Simulation summary

crystal & symmetry & system & functional & remark & result & experiment \\
\hline
Mn2Pt3Ni2 & Cm & - & GGA-PBEsol & - & electronic density of states near the Fermi level (within about 0.2 eV) 1.345 states/eV per atom; spin polarisation of the electronic states near the Fermi level 7.40 %; largest on-site spin moment 3.356 μB & - \\
TiW2S2Se4 & P3m1, #156 & - & rev-vdW-DF2 & - & volume 20.5 Å³ per atom & - \\
SrNiSn2Ge & I4mm & - & HSE & - & incompressibility 70 GPa & - \\
AlInNa2Te4 & I-4, #82 & - & HSE & - & volume 36.2 Å³ per atom & - \\
Ti2WO6 & P-31m, #162 & - & TM & - & reflectivity at 589 nm 4.206 %; n at 589 nm 1.420; extinction coefficient at 589 nm 0.270; n at 193 nm 1.751; extinction coefficient at 193 nm 0.966 & - \\
Nb2WReS8 & Pmm2 & - & HSE & - & electronic density of states near the Fermi level (within about 0.4 eV) 0.346 states/eV per atom & - \\
Hg7S2Te5 & R3m, #160 & - & Stillinger-Weber (force field) & - & elastic stiffness constant C44 14.48 GPa; ν_VRH 0.350; speed of sound (longitudinal, polycrystalline) 2.933 km s⁻¹; transverse wave speed cT in a polycrystalline solid 1.409 km s⁻¹; Debye temperature from elastic constants 150.2 K & - \\
PdFeTa3 & Cmme, #67 & - & EAM (force field) & - & volume 16.2 Å³ per atom & - \\
Mo2Ca3O7 & I4/mmm, #139 & on the lattice of Ca3Mn2O7 & HSE & - & electronic density of states near the Fermi level (within about 0.4 eV) 0.285 states/eV per atom & - \\
SrAuBi & R3m & - & GGA-PBEsol & - & volume 29.6 Å³ per atom & SrAuBi (P63/mmc): volume = 28.80 Å³/atom (diffraction) \\
CsCl-type LaAs & - & - & HSE & doubtful: it includes the strain energy of another functional's geometry & heat of formation -1.41 eV per atom & LaAs (NaCl structure, Fm-3m): formation enthalpy = -73 kcal/mol \\
Nb2FeLaO7Br & P4/mmm, #123 & - & r²SCAN & - & calculated energy band gap 0.00 eV & - \\
Al2Co3Mn & P-3m1, #164 & - & GGA-PBEsol & - & heat of formation -0.44 eV per atom & - \\
Pt2Hf2S3Se5 & P3m1, #156 & -1% uniaxial strain along [1-100] & PET-MAD-S 1.6+D3(BJ) (machine-learned potential) & - & strain energy 0.732 meV per atom; uniaxial stress σ (positive in tension) -1.102 GPa & - \\
Y4Ir7Pb6 & Im-3m & - & vdW-DF3-opt1 & - & volume 20.3 Å³ per atom & - \\
C4OS5 & Pc & - & HSE06+D3 & - & calculated energy band gap 2.44 eV & - \\